ordered Mg0.25Zn0.75S (space group P-43m, No. 215) by MACE-MPA-0 (machine-learned potential) -> average volume per atom 21 Å³ per atom
ZrGeO4 (space group I-4m2) by DFT (PBE) -> average volume per atom 13 Å³ per atom [experiment: ZrGeO4 (I41/a): volume = 10.41 Å³/atom (diffraction)]
zincblende indium monobismuthide by DFT (PBE) -> average volume per atom 40 Å³ per atom [experiment: InBi (P4/nmm): volume = 29.88 Å³/atom (diffraction)]
Ba4HfO12PbZr2 (space group I4/mmm, No. 139) by DFT (PBEsol) -> average volume per atom 15 Å³ per atom
iridium tribromide (space group C2/m, No. 12) by PBE+D3(BJ) -> average volume per atom 26 Å³ per atom [experiment: volume = 25.96 Å³/atom (diffraction)]
MoS6W2 (space group Cm, No. 8) by PET-OMat-S+D3(BJ) (machine-learned potential) -> average volume per atom 18 Å³ per atom
ordered Ga2Al0.5In0.5ScO6 (space group P1, No. 1) by SevenNet-0 (machine-learned potential) -> average volume per atom 12 Å³ per atom
lanthanum monosulphide (space group Immm, No. 71) by DFT (PBEsol) -> average volume per atom 24 Å³ per atom [experiment: LaS (Fm-3m): volume = 25.08 Å³/atom (diffraction)]